At the GW (G0W0 from PBE) level, rhombohedral BaTiO3 shows a computed minimum direct band gap of 4.743 eV. Experimentally, BaTiO3 (P4mm) has a smallest direct gap of 3.05 eV (298 K, optical absorption). According to PBEsol, orthorhombic Al3PAs2 (space group Imm2) (remark: without LO-TO splitting) has a top zone-centre optical mode of 417 cm⁻¹. According to rev-vdW-DF2, Sn2OF2 (space group C2/m) (-0.75% uniaxial strain along [001]) has a strain energy of 0.160 meV atom⁻¹ and a uniaxial tensile stress (negative in compression) of -0.244 GPa. According to PBE+D3(BJ), trigonal TiMo2NbS8 (space group P3m1) (+1% (0001) biaxial strain) has a cell volume per atom of 18.1 Å³/atom. According to PBEsol, monoclinic In2AlAsSb2 (space group C2/m) has a density of states N(E) averaged over approximately EF ± 0.4 eV of 0.348 states/eV per atom. According to r2SCAN, monoclinic Tl2AuCuO2 (space group C2/m) has a lowest q = 0 optical phonon frequency ν_opt (minus sign if imaginary) of 43.87 cm⁻¹. At the PBE level, TlReS4 (space group I41/amd) shows a conduction-band effective mass of 0.75 m₀. According to PBE, rhombohedral Zn2HfSnO6 (space group R3) has a conduction-band effective mass of 0.30 m₀. At the MACE-MPA-0 (machine-learned potential) level, ε-FeSi (remark: without LO-TO splitting) shows a top zone-centre optical mode of 382 cm⁻¹. Experimentally, FeSi (P213) has a highest zone-centre phonon of 454 cm⁻¹ (cubic B20, single crystal, 4 K, far-infrared reflectivity). At the PBEsol level, LiSrGaP2 (space group I-4m2) (+1% uniaxial strain along [110]) shows a mean ε_trans of -0.276 %. According to PBEsol, hexagonal HfMn6Sn6 (space group P6/mmm) (+1.5% strain along [0001], no Poisson relaxation) has a total magnetic moment per atom of 0.99 Bohr magnetons per atom. At the PBEsol level, rhombohedral MgSiN2 (space group R-3m) shows a computed minimum direct band gap of 5.145 eV. Measurements on MgSiN2 (Pna21) find a smallest direct gap of 6.35 eV (film, optical transmittance). According to r2SCAN+rVV10, dhcp Co (space group P63/mmc) has a density of states N(E) averaged over approximately EF ± 0.2 eV of 0.691 states/eV per atom, a mean magnitude of the group velocity on the Fermi surface of 4.031 10⁵ m/s, a spin polarisation near the Fermi level of -64.28 % and a highest spin magnetic moment among all atomic sites of 1.852 μ_B. Experimentally, Co (phase not stated) has an ordered moment of 1.71 μB (for Co, spin moment, 3d plus 4s, neutron diffraction). According to WC, rhombohedral LiBiO3 (space group R-3c) has a computed minimum direct band gap of 0.831 eV. Measurements on LiBiO3 (Pccn) find an optical gap of 1.8 eV (diffuse reflectance). According to r2SCAN, AgAuF4 (space group I4/mcm) (+2% biaxial strain in the (001) plane) has a strain energy of 1.350 meV atom⁻¹ and a mean in-plane stress (negative in compression) of 1.028 GPa. According to PBEsol, a 2D sheet of WSSe (ε_biax = -2.4% in plane) (remark: doubtful) has an ionization potential (IP) of 5.71 eV. According to PET-OMat-S (machine-learned potential), purple plague (AuAl2) (space group Fm-3m) (-1.5% uniaxial strain along [001]) has a strain energy of -0.059 meV atom⁻¹ and a uniaxial tensile stress (negative in compression) of 0.051 GPa. According to r2SCAN+D3(BJ), orthorhombic TaMo3S8 (space group Pmm2) (remark: doubtful) has a density of states N(E) averaged over approximately EF ± 0.4 eV of 0.210 states/eV per atom. At the rev-vdW-DF2 level, CdS (space group P3221) (remark: doubtful) shows an average nearest-neighbor distance ⟨dNN⟩ of 2.568 Å, an a-axis lattice constant of 3.922 Å and an average nearest-neighbor distance at the 2-coordinate Cd site of 2.568 Å. According to r2SCAN, orthorhombic BaPbSn2O6 (space group Pmm2) has a computed minimum direct band gap of 2.093 eV. At the PBE level, CoPd (space group Fd-3m) shows a total magnetic moment per atom of 1.06 Bohr magnetons per atom. As measured, CoPd (alloy, Fm-3m) has a saturation moment per atom of 1.165 μB (magnetic induction). According to GLLB-SC, Zr3Ge3N8 (space group R3) (+2% biaxial strain in the (0001) plane) has a conduction-band effective mass of 0.70 m₀. At the LDA level, orthorhombic TiSi (space group Cmmm) (uniaxial strain ε = -1% along [001]) shows a density of states N(E) averaged over approximately EF ± 0.2 eV of 0.528 states/eV per atom, a strain energy of 0.934 meV atom⁻¹ and a uniaxial tensile stress (negative in compression) of -1.973 GPa. At the PBE+D3(BJ) level, NbMoSSe3 (space group P3m1) (+2% uniaxial strain along [1-100], other dimensions held) shows a density of states N(E) averaged over approximately EF ± 0.2 eV of 0.465 states/eV per atom, a strain energy of 3.713 meV atom⁻¹ and a uniaxial tensile stress (negative in compression) of 3.248 GPa. At the PBEsol level, a 2D sheet of ZrSe2 (cell parameters taken from PtSe2) shows an ionization potential (IP) of 5.43 eV. According to PBE+U, orthorhombic EuAg2Sn3Sb (space group Pnma) has a ΔHf of -0.22 eV/atom. According to revPBE, CsCl-type HfRu has an incompressibility of 195 GPa. At the PBE level, tetragonal SrNi2Ge2 (space group I4/mmm) (uniaxial strain ε = +1% along [001]) shows a mean ε_trans of -0.267 %. At the rSCAN level, triclinic ordered LiAlSi0.5Ge1.5O6 (space group P1) (uniaxial strain ε = +1.6% along [100]) shows a conduction-band effective mass of 0.45 m₀. According to PBE, hexagonal YH2Cl (space group P6/mmm) has a lowest q = 0 optical phonon frequency ν_opt (minus sign if imaginary) of 24.35 cm⁻¹. At the PBEsol level, cubic ordered Hf0.25Zr0.75Se2 (space group P-43m) (remark: doubtful) shows a hole effective mass (harmonic mean over directions) of 0.321 m₀. According to PBE, hexagonal Zr3Co3C5 (space group P6_3/mmc) has a ΔHf of -0.36 eV/atom.